First-principles data

LiAg2Cd (Fm-3m) by GGA-PBEsol => C44 38.64 GPa, VRH Poisson's ratio 0.424
sodium lithium tantalum oxide NaLiTa2O6 (R3) by MACE-MPA-0 (machine-learned potential) => C44 19.72 GPa, VRH Poisson's ratio 0.281, polycrystalline longitudinal elastic wave velocity v_l 4.298 km/s, isotropic aggregate V_S 2.372 km/s, Debye temperature Θ_D from the average sound velocity 338.8 K
Cu2ScGaO4 (P-3m1) by MACE-MPA-0 (machine-learned potential) => C44 25.57 GPa, VRH Poisson's ratio 0.344, polycrystalline longitudinal elastic wave velocity v_l 6.120 km/s, isotropic aggregate V_S 2.984 km/s, Debye temperature Θ_D from the average sound velocity 431.0 K
Mn-Co-Ni compound Mn4CoNi5 (P4/mmm) by PET-OMat-S (machine-learned potential) (remark: doubtful: it relaxed to a cell whose proportions differ from the given one's by over 8%) => C44 101.8 GPa
bct Sn (I4/mmm) by GGA-PBEsol => C44 23.76 GPa
cadmium mercury selenide Cd2HgSe3 (P3m1) by PBEsol+D3(BJ) => C44 9.71 GPa, VRH Poisson's ratio 0.411, polycrystalline longitudinal elastic wave velocity v_l 3.435 km/s, isotropic aggregate V_S 1.335 km/s, Debye temperature Θ_D from the average sound velocity 149.7 K
trigonal LiNbO3 by PET-OMAD-S (machine-learned potential) => C44 60.22 GPa, VRH Poisson's ratio 0.244, polycrystalline longitudinal elastic wave velocity v_l 6.572 km/s, isotropic aggregate V_S 3.823 km/s, Debye temperature Θ_D from the average sound velocity 576.3 K; vs experiment: C44 60 GPa (single crystal, constant field), Poisson's ratio 0.261 (trigonal, single crystal, 298 K, Hill average of single-crystal constants, adiabatic, ultrasonic pulse), longitudinal speed of sound 6.57 km/s (acoustic velocity for backward Brillouin scattering), transverse speed of sound 3600 m/s, or 3.6 km/s (single crystal, quasi-shear wave, about 5 deg from Z axis in Y-Z plane), Debye temperature 503 K (diffraction, niobium-rich crystal, X-ray Debye-Waller factor)
Mg2Pd (P6222) by EAM (force field) (remark: doubtful: it relaxed to a cell whose proportions differ from the given one's by over 8%) => C44 5.29 GPa, VRH Poisson's ratio 0.407, polycrystalline longitudinal elastic wave velocity v_l 4.261 km/s, isotropic aggregate V_S 1.690 km/s, Debye temperature Θ_D from the average sound velocity 208.4 K
aluminum gallium phosphide AlGaP2 (P3m1) by PET-OMat-S (machine-learned potential) => C44 39.52 GPa
tantalum niobium nitride TaNbN2 (P3m1) by PET-OMAD-S (machine-learned potential) => C44 42.73 GPa
magnesium cobalt oxide MgCoO3 (R-3) by GGA-PBE => C44 77.46 GPa, highest spin magnetic moment among all atomic sites 0.685 Bohr magnetons, VRH Poisson's ratio 0.289, polycrystalline longitudinal elastic wave velocity v_l 7.840 km/s, isotropic aggregate V_S 4.270 km/s, Debye temperature Θ_D from the average sound velocity 666.5 K
magnesium tin nitride MgSnN2 (P3m1) by SevenNet-l3i5 (machine-learned potential) => C44 46.12 GPa, VRH Poisson's ratio 0.290, polycrystalline longitudinal elastic wave velocity v_l 5.978 km/s, isotropic aggregate V_S 3.253 km/s, Debye temperature Θ_D from the average sound velocity 443.0 K
potassium zinc bismuth oxide KZn4BiO3 (P-6m2) by MACE-MPA-0 (machine-learned potential) => C44 15.37 GPa
indium nitride InN by GGA-PBE (remark: doubtful) => C44 46.58 GPa, VRH Poisson's ratio 0.312, Vickers hardness H_V from an empirical formula 7.933 GPa, polycrystalline longitudinal elastic wave velocity v_l 5.362 km/s, isotropic aggregate V_S 2.802 km/s, Debye temperature Θ_D from the average sound velocity 370.5 K; vs experiment: Vickers hardness 11.2 GPa, Debye temperature 660 K (298 K); InN (P63mc): C44 55 GPa (film, grazing-incidence inelastic x-ray scattering)
Hg2Mg4Se3Te3 (P3m1) by r2SCAN+D3(BJ) => C44 11.58 GPa, VRH Poisson's ratio 0.366, polycrystalline longitudinal elastic wave velocity v_l 3.475 km/s, isotropic aggregate V_S 1.596 km/s, Debye temperature Θ_D from the average sound velocity 172.0 K
tungsten molybdenum nitride W5Mo2N7 (P-6m2) by PET-OMat-S (machine-learned potential) => C44 89.29 GPa, VRH Poisson's ratio 0.333, polycrystalline longitudinal elastic wave velocity v_l 6.188 km/s, isotropic aggregate V_S 3.097 km/s, Debye temperature Θ_D from the average sound velocity 475.1 K
tantalum tungsten molybdenum carbide Ta2WMo2C5 (P3m1) by PET-OMAD-S (machine-learned potential) => C44 173.8 GPa, VRH Poisson's ratio 0.250, polycrystalline longitudinal elastic wave velocity v_l 6.697 km/s, isotropic aggregate V_S 3.865 km/s, Debye temperature Θ_D from the average sound velocity 580.9 K
tantalum arsenide TaAs (I41md) by PET-OMAD-S (machine-learned potential) => C44 91.06 GPa
wurtzite InSb by GGA-PBE => C44 15.42 GPa, VRH Poisson's ratio 0.281, Vickers hardness H_V from an empirical formula 2.825 GPa, polycrystalline longitudinal elastic wave velocity v_l 3.378 km/s, isotropic aggregate V_S 1.865 km/s, Debye temperature Θ_D from the average sound velocity 186.5 K; vs experiment: InSb (F-43m): Poisson's ratio 0.298 (isotropic average of measured elastic constants), microindentation hardness 225 kgf/mm², longitudinal speed of sound 3.59 km/s (293 K), transverse speed of sound 1.91 km/s (293 K), Debye temperature 202 K
ZrNb5CN5 (P3m1) by PET-OMat-S (machine-learned potential) => C44 137.4 GPa, VRH Poisson's ratio 0.278, polycrystalline longitudinal elastic wave velocity v_l 7.995 km/s, isotropic aggregate V_S 4.435 km/s, Debye temperature Θ_D from the average sound velocity 657.4 K
yttrium tantalum oxide YTaO4 (I-4m2) by MACE-MPA-0+D3(BJ) (machine-learned potential) (remark: doubtful: the cell is unstable against strain in DFT) => C44 18.86 GPa, VRH Poisson's ratio 0.396, polycrystalline longitudinal elastic wave velocity v_l 5.845 km/s, isotropic aggregate V_S 2.429 km/s, Debye temperature Θ_D from the average sound velocity 332.0 K
KLaCrO4 (I4mm) by MACE-MPA-0 (machine-learned potential) => C44 19.89 GPa
ZrCoAs (F-43m) by GGA-PBE => C44 76.47 GPa, VRH Poisson's ratio 0.273, polycrystalline longitudinal elastic wave velocity v_l 5.882 km/s, isotropic aggregate V_S 3.287 km/s, Debye temperature Θ_D from the average sound velocity 427.1 K
LiPdCd2 (Fm-3m), at 5 GPa by r²SCAN => C44 62.02 GPa, VRH Poisson's ratio 0.377
Na2BiSbO6 (R3) by MACE-MPA-0 (machine-learned potential) => C44 57.59 GPa, VRH Poisson's ratio 0.283, polycrystalline longitudinal elastic wave velocity v_l 5.488 km/s, isotropic aggregate V_S 3.019 km/s, Debye temperature Θ_D from the average sound velocity 427.6 K
sodium iron palladium oxide Na3Fe3PdO8 (R-3m) by PET-OMat-S (machine-learned potential) (remark: not the ground state) => C44 32.65 GPa, VRH Poisson's ratio 0.265, polycrystalline longitudinal elastic wave velocity v_l 6.065 km/s, isotropic aggregate V_S 3.428 km/s, Debye temperature Θ_D from the average sound velocity 498.9 K
Ca-Mg-Sc compound CaMg4Sc (P-6m2) by PET-OMat-S (machine-learned potential) => C44 15.26 GPa
cadmium zinc telluride CdZn5Te6 (P3m1) by PET-OMAD-S (machine-learned potential) => C44 18.48 GPa
B1 ZrN by GGA-PBEsol => C44 126.2 GPa, VRH Poisson's ratio 0.247, polycrystalline longitudinal elastic wave velocity v_l 8.125 km/s, isotropic aggregate V_S 4.708 km/s, Debye temperature Θ_D from the average sound velocity 684.7 K; vs experiment: C44 138 GPa (rock salt), Poisson's ratio 0.25, Debye temperature 515 K (B1, calorimetric, computed per mole of metal atoms only, low-temperature specific heat)
cobalt palladium silicide Co3PdSi4 (R3) by SevenNet-l3i5 (machine-learned potential) => C44 45.41 GPa
MgCdGe2O6 (R3) by PET-MAD-S 1.6 (machine-learned potential) => C44 59.05 GPa
B1 HfN by DFT-LDA => C44 129.8 GPa, VRH Poisson's ratio 0.254, polycrystalline longitudinal elastic wave velocity v_l 6.143 km/s, isotropic aggregate V_S 3.527 km/s, Debye temperature Θ_D from the average sound velocity 522.1 K; vs experiment: C44 150 GPa (295 K, neutron scattering), Poisson's ratio 0.28 (sound velocity), Debye temperature 291 K (NaCl type, 298 K, diffraction, X-ray Debye-Waller factors)